DFT results

## ZnCu2GeTe4 (No. 82)
r2SCAN+rVV10 results
V/N: 26.8 Å^3/atom

## ordered Sr0.25Ca0.75O (No. 65)
r²SCAN results
V/N: 14.6 Å^3/atom

## Li2CdSiO4 (I-42m)
r²SCAN results
V/N: 10.8 Å^3/atom
observed: Li2CdSiO4 (Pnma): volume 11.11 Å³/atom (diffraction)

## Zr2Zn2Bi2Ba3Na2O7 (No. 139)
r²SCAN results
V/N: 19.0 Å^3/atom

## In3Gd12PbO24 (No. 148)
r²SCAN results
V/N: 15.3 Å^3/atom

## T′-PdLa2O4
r²SCAN results
V/N: 14.8 Å^3/atom
observed: volume 14.82 Å³/atom (diffraction)

## BaTeCl (No. 64)
r2SCAN+rVV10 results
V/N: 35.6 Å^3/atom

## Cd2(C4H3O2N2)2(C2O4)·2H2O (No. 14)
r2SCAN+rVV10 results
V/N: 9.7 Å^3/atom
observed: volume 10.64 Å³/atom (296 K, diffraction)